Simulation summary

At the HSE06 level, spinel iron chromium sulfide (No. 227) shows a formation energy of -1.03 eV per atom. In the lab, it shows a formation enthalpy of -566.8 kJ/mol (daubreelite, 298.15 K). At the AM05 level, CdCl2 (R-3m) (remark: it relaxed far from the starting structure) shows a lattice constant a of 3.846 Å and a lattice constant c of 28.663 Å. Experiment gives it a = 3.86, c = 17.5 Å (C19). According to optB86b-vdW, ScOs2 (P63/mmc) has a formation energy of -0.38 eV per atom. At the BEEF-vdW level, monoclinic cadmium metasilicate (CdSiO₃) (No. 14) shows a formation energy of -2.15 eV per atom. When it is measured, the formation enthalpy is -1189 kJ/mol (monoclinic, 298 K). At the revPBE+D3 level, filled skutterudite CeRu₄Sb₁₂ shows an elastic constant C33 of 227 GPa, an elastic constant C44 of 48.7 GPa and an elastic constant C66 of 48.7 GPa. At the HSE06 level, TmFeO3 (Pnma) (on the r2SCAN+D4 structure) (remark: on the structure from r²SCAN+D4) shows an electronic permittivity of 4.94. According to vdW-DF-cx, pyrite-type manganese ditelluride has a formation energy of -0.14 eV per atom. Measurements on it find a formation enthalpy of -123.4 kJ/mol (cubic, 298 K). At the r²SCAN+D3 level, TbPO4 (I41/amd) shows an electronic permittivity of 3.14. At the LAK level, CsCl-type TmAu shows a formation energy of -0.84 eV per atom. At the optB86b-vdW level, zincblende cadmium sulfide shows a volume of 25.2 Å³ per atom. Experiment gives CdS (F-43m) a volume of 24.81 Å³/atom (diffraction). At the BEEF-vdW level, pyrite-type manganese diselenide (No. 205) shows a volume of 22.6 Å³ per atom. Measurements on it find a volume of 22.02 Å³/atom (diffraction). At the rVV10 level, orthorhombic Pb₄V₂O₄(Se₂O₅)(SeO₃)₄ (No. 43) shows a lattice constant a of 12.400 Å, a lattice constant b of 24.989 Å and a lattice constant c of 13.058 Å. In the lab, it shows a = 12.215, b = 25.029 Å (single crystal, 296 K, single-crystal X-ray diffraction, on the paper's own axes). According to PBE+D3, CaFeSi2O6 (C2/c) has a lattice constant a of 9.964 Å, a lattice constant b of 8.888 Å, a lattice constant c of 5.199 Å and a cell angle β of 103.67 degrees. When it is measured, a = 9.843, b = 9.007, c = 5.24 Å (1.4 K, powder neutron diffraction, on the paper's own axes). According to optB88-vdW, alpha-silver orthovanadate has a volume of 14.7 Å³ per atom. When it is measured, the volume is 14.58 Å³/atom (100 K, diffraction). At the r²SCAN0 level, smithsonite (zinc carbonate) (No. 167) shows a volume of 9.2 Å³ per atom. In experiments on it, the volume is 9.39 Å³/atom (diffraction). According to SCAN, zincblende gallium nitride (No. 216) has a formation energy of -0.59 eV per atom. In the lab, GaN (P63mc) shows a formation enthalpy of -160 kJ/mol.